Calculated properties

Formula; Symmetry; Theory; Result; lab value
AgAl; P4/nmm; DFT-PBEsol; "density 6.892 g/cm³; mean distance to the nearest neighbour 2.784 Å; lattice constant a 2.859 Å; lattice constant c 7.949 Å; mean distance from the Al site to its 12 nearest neighbours 2.825 Å"; -
B2 RuZr; Pm-3m; DFT-PBEsol; "density 9.456 g/cm³; mean distance to the nearest neighbour 2.799 Å; lattice constant a 3.232 Å; mean distance from the Zr site to its 8 nearest neighbours 2.799 Å"; a = 3.253 Å (diffraction)